## AgGaGeSe₄ in I4̄, No. 82
r2SCAN+rVV10 and r2SCAN results
maximum longitudinal piezoelectric stress coefficient: 0.17 C/m2
maximum longitudinal piezoelectric strain coefficient: 3.5 pC/N
max. shear d coefficient: 7.9 pC/N
absolute value of the hydrostatic piezoelectric modulus d_h: 0.0 pC/N
maximum longitudinal piezoelectric voltage coefficient g_33*: 40.0 mV m/N
maximum thickness-mode electromechanical coupling coefficient k_t²: 0.5 %

## Na₂Li₂B₂O₅ in Cmcm, No. 63
r²SCAN results
band center of the strongest IR absorption: 1189 cm^-1
maximum IR mode intensity: 1923 km/mol
summed IR intensity ΣI_IR: 6344 km/mol
wavenumber of the highest-lying longitudinal polar phonon: 1508 cm^-1

## conichalcite CaCu(AsO₄)(OH), at 300 K
r²SCAN results
phonon frequency below which 50% of the heat is carried for a grain size of 100 nm: 67 cm^-1
phonon frequency below which 90% of the heat is carried for a grain size of 100 nm: 152 cm^-1

## ErAl₃(BO₃)₄ in R32, No. 155
r²SCAN results
electronic contribution to the dielectric constant: 3.07
ε_ionic: 6.91
n: 1.75
birefringence magnitude: 0.073
electronic zero-frequency reflectivity R(0): 0.075
electronic polarizability: 17.4 Å³ per formula unit

## Hf₂TiS₆ in C2/m, No. 12
r2SCAN + SOC results
remark: The undoped crystal's own electrons and holes change the coefficient by 10 μV/K or more up to 10¹⁸ per cm³ at 600 K and up to 10¹⁹ at 900 K, and the second set's often at heavier doping and lower temperature too. Those values hang on the gap, and on giving electrons and holes the same relaxation time. r2SCAN usually makes a gap too narrow. HSE06 gives these bands a gap of 1.28 eV
intrinsic Seebeck coefficient at 600 K: 110 uV/K
intrinsic Seebeck coefficient at 900 K: 111 uV/K

## La₃NbO₇ in C222₁, No. 20
r²SCAN results
cell volume per atom: 15.3 A^3/atom
observed: La3NbO7 (Cmcm): volume 15.01 Å³/atom (diffraction)

## Ca₃Mo₂Si₃O₁₂ in Ia3̄d, No. 230
PBEsol+U results
band center of the strongest IR absorption: 809 cm^-1
maximum IR mode intensity: 5337 km/mol
summed IR intensity ΣI_IR: 15757 km/mol
wavenumber of the highest-lying longitudinal polar phonon: 960 cm^-1

## ordered Mg₀.₂Cd₀.₈Se in R3m, No. 160, holes in the valence band
r2SCAN + SOC results
thermopower S with 1e+18 carriers/cm³ at 600 K: 578 uV/K
thermopower S with 1e+19 carriers/cm³ at 600 K: 382 uV/K
thermopower S with 1e+20 carriers/cm³ at 600 K: 205 uV/K
thermopower S with 1e+21 carriers/cm³ at 600 K: 89 uV/K

## YVO₂(SeO₃)₂ in Aem2, No. 39, holes in the valence band
r2SCAN + SOC results
thermopower S with 1e+18 carriers/cm³ at 600 K: 655 uV/K
thermopower S with 1e+19 carriers/cm³ at 600 K: 457 uV/K
thermopower S with 1e+20 carriers/cm³ at 600 K: 258 uV/K
thermopower S with 1e+21 carriers/cm³ at 600 K: 72 uV/K

## ordered Mg₀.₇₅Zn₀.₂₅O in P4/mmm, No. 123, at 300 K
r²SCAN results
50% quantile of the κ_L-weighted phonon frequency distribution: 87 cm^-1
90% quantile of the κ_L-weighted phonon frequency distribution: 354 cm^-1

## LiH in Fm3̄m, No. 225
r²SCAN results
one-dimensional r.m.s. amplitude of vibration of lithium atoms at 0 K: 0.088 Å
one-dimensional r.m.s. amplitude of vibration of hydrogen atoms at 0 K: 0.141 Å

## Mn(H₂PO₂)₂ in R3̄, No. 148
r²SCAN results
lattice vibrational free energy at 50 K: 143 meV/atom
lattice vibrational free energy at 100 K: 140 meV/atom
lattice vibrational free energy at 200 K: 130 meV/atom
lattice vibrational free energy at 298 K: 115 meV/atom
lattice vibrational free energy at 600 K: 41 meV/atom
lattice vibrational free energy at 1000 K: -100 meV/atom